Computed values

With BLYP, we obtain for zirconium oxysulfide (ZrOS) [No. 115] a calculated electronic band gap of 1.40 eV. With MS2, we obtain for Ti4Nb2C3N3 [No. 6] ((001) plane strained biaxially by +1.6%) a density of states within about 0.4 eV of the Fermi energy of 0.322 states/eV per atom. Calculations on lonsdaleite silicon (uniaxial [1-100] strain of +2.4%, laterally clamped) with GGA-PBE yield a total energy per atom referenced to zero strain of 6.419 meV per atom and a uniaxial stress (+ tensile, − compressive) of 4.135 GPa. Calculations on GeSi2N4 [No. 11] with GGA-PBE yield a V/N of 11.3 Å³ per atom. With HSE, we obtain for ordered In0.5Al0.5Sb [No. 156] (uniaxial [11-20] strain of +2%, laterally clamped) a calculated electronic band gap of 0.77 eV. With GFN1-xTB (tight binding), we obtain for ordered In0.5Ga0.5As [No. 156] a V/N of 25.2 Å³ per atom. Calculations on ordered Si0.5Ge0.5 [No. 119] with r²SCAN+rVV10 (remark: doubtful: it includes the strain energy of another functional's geometry) yield a formation energy from the elements of 0.02 eV/atom. With WC, we obtain for hcp Ag [P63/mmc] (remark: doubtful) an average electron speed at the Fermi level of 13.39 10⁵ m/s. With TPSS, we obtain for HfMoAs2O2 [No. 12] a density of states within about 0.4 eV of the Fermi energy of 0.294 states/eV per atom. Calculations on Al4As3Sb [R3m] (+3.6% biaxial strain in the (10-10) plane) with GGA-PBE yield a m_e* of 0.09 m_e. With GGA-PBE, we obtain for GeTi2O6 [C2] a VRH shear modulus G of 15.42 GPa, a modulus of elasticity (Hill average) of 32.35 GPa, a ν_VRH of 0.049, a longitudinal sound speed in the polycrystalline material of 3.488 km/s and a transverse sound velocity v_t of the polycrystalline aggregate of 2.402 km/s. With GGA-PBE, we obtain for AuAg2Sn intermetallic [No. 225] (using the LiAg2Sn cell parameters) (remark: without LO-TO splitting) a maximum zone-center phonon frequency (no LO-TO splitting) of 148 cm-1. With PET-MAD-S 1.6 (machine-learned potential), we obtain for rammelsbergite (NiAs2) [Pnnm] (+1.6% biaxial strain in the (001) plane, other dimensions held) a total energy per atom referenced to zero strain of 6.933 meV per atom and an average in-plane normal stress (+ tensile, − compressive) of 4.104 GPa. Calculations on CdHgZn2S4 [P3m1] with HSE06@PBE yield a calculated E_g (direct) of 1.618 eV. Calculations on Sc2TaNbO8 (scandium tantalum niobium oxide) [No. 71] with GGA-PBE yield a formation energy from the elements of -3.11 eV/atom. With r²SCAN, we obtain for LuGdO3 (lutetium gadolinium oxide) [No. 156] (using the LaGdO3 cell parameters) a magnetization M of 1.40 Bohr magnetons per atom. Calculations on potassium tetrachloropalladate (K2PdCl4) [No. 123] (ε_biax = +3.6% in the (100) plane, all other strains zero) with GGA-PBEsol yield a m_e* of 1.08 m_e. As measured, unstrained CoF2 (P42/mnm) has an ordered moment of 2.57 μB (for Co, at a low temperature). With GGA-PBEsol, we obtain for rutile cobalt fluoride ((001) plane strained biaxially by -4.5%) a largest on-site spin moment of 2.554 Bohr magnetons and an average in-plane normal stress (+ tensile, − compressive) of -7.914 GPa. Measurements on unstrained Mn3Pt (phase not stated) find an ordered moment of 3 μB (for Mn, 77 K, atomically ordered). Calculations on Mn3Pt [P-4m2] (-0.75% biaxial strain in the (001) plane) with GGA-PBEsol yield a density of states within about 0.4 eV of the Fermi energy of 1.074 states/eV per atom, a largest on-site spin moment of 2.554 Bohr magnetons, a total energy per atom referenced to zero strain of 1.387 meV per atom and an average in-plane normal stress (+ tensile, − compressive) of -2.290 GPa. With GGA-PBE, we obtain for BaTiTe3 (barium titanium telluride) [No. 194] a density of states within about 0.2 eV of the Fermi energy of 0.463 states/eV per atom. Calculations on BiIn2SbTe6 [R3m] (-1% biaxial strain in the (001) plane) with PBE+D3(BJ) yield a V/N of 31.2 Å³ per atom. With PBE+D3(BJ), we obtain for AlBP2 [P3m1] a formation energy from the elements of -0.01 eV/atom. Measurements on FeP (Pnma) find an ordered moment of 0.37 μB (for Fe, 4.2 K, Fe II site). Calculations on MnP-type iron monophosphide [No. 62] with GGA-PBE yield a density of states within about 0.4 eV of the Fermi energy of 0.413 states/eV per atom and a largest on-site spin moment of 0.604 Bohr magnetons. Calculations on TaVSi2 (tantalum vanadium silicide) [No. 166] with GGA-PBEsol yield a formation energy from the elements of -0.06 eV/atom.